* ScGa2AlO6 [R3, #146], R3-type order, 23% pairs of dissimilar atoms: SevenNet-l3i5 (machine-learned potential) volume per atom 10.2 A^3/atom
* ZnO [F-43m, #216], under uniaxial strain of -3% in the [111] direction: RPBE volume per atom 12.5 A^3/atom; vs measured: unstrained ZnO (P63mc): volume = 11.90 Å³/atom (293 K, diffraction)
* GeSnO3 [Pm-3m, #221]: PET-OMAD-S (machine-learned potential) volume per atom 12.9 A^3/atom
* Mo [I4/mmm, #139]: DFT-LDA volume per atom 15.4 A^3/atom; vs measured: Mo (Im-3m): volume = 15.58 Å³/atom (diffraction)
* Pb6SSe3Te2 [Pm, #6]: PET-OMAD-S (machine-learned potential) volume per atom 29.6 A^3/atom
* cubic Laves phase ZrMo2: EAM (force field) volume per atom 18.1 A^3/atom; vs measured: volume = 18.15 Å³/atom (diffraction)
* ordered CsO3I0.5Br0.5 [Cm, #8], (001) in-plane biaxial strain of -1%: GGA-PBEsol volume per atom 19.4 A^3/atom
* ordered Hf0.5Zr0.5O2 [P4/mmm, #123]: r²SCAN volume per atom 10.8 A^3/atom
* TiGeSi2O8 [Immm, #71], (100) in-plane biaxial strain of +1%: MACE-MPA-0 (machine-learned potential) volume per atom 9.2 A^3/atom
* SnPb [Fm-3m, #225]: r²SCAN+rVV10 volume per atom 30.4 A^3/atom
* MnBi [P63/mmc, #194], (11-20) in-plane biaxial strain of -1.5%: PET-OMat-S (machine-learned potential) volume per atom 22.8 A^3/atom
* FeCo2 [C2/m, #12], under uniaxial strain of +1.5% in the [001] direction: MEAM (force field) volume per atom 11.4 A^3/atom
* AlB2-type NbB2 [P6/mmm, #191]: GGA-PBE volume per atom 9.3 A^3/atom
* ordered Ga0.5Al0.5P0.5Sb0.5 [P3m1, #156]: GGA-PBE volume per atom 25.5 A^3/atom
* Li4GaBSb2 [R-3m]: PET-MAD-S 1.6 (machine-learned potential) volume per atom 17.2 A^3/atom
* SnSiGe2 [R3m]: GGA-PBEsol volume per atom 24.9 A^3/atom
* KNaMgF4 [I4mm, #107], (001) in-plane biaxial strain of -2.4%: GGA-PBEsol volume per atom 13.3 A^3/atom
* Pb2ZrTiO6 [P4mm]: DFT-LDA volume per atom 13.1 A^3/atom
* chalcopyrite CuGaSe2: GGA-PBEsol volume per atom 21.5 A^3/atom; vs measured: volume = 21.76 Å³/atom (293 K, diffraction)
* ordered Zn0.5Hg0.5Te [R3m, #160], (0001) in-plane biaxial strain of +2%: r²SCAN+SOC volume per atom 32.6 A^3/atom
* Mn3Co9O16 [P-4m2, #115]: PBE+U volume per atom 10.0 A^3/atom
* HfSiO4 [P21]: r²SCAN volume per atom 20.1 A^3/atom; vs measured: HfSiO4 (I41/amd): volume = 10.73 Å³/atom (diffraction)
* TlSe [P63/mmc, #194]: r²SCAN volume per atom 33.3 A^3/atom; vs measured: TlSe (I4/mcm): volume = 28.02 Å³/atom (diffraction)
* A15 Nb3Au, under uniaxial strain of -1% in the [111] direction: r²SCAN volume per atom 17.7 A^3/atom; vs measured: unstrained Nb3Au (Pm-3n): volume = 17.73 Å³/atom (diffraction)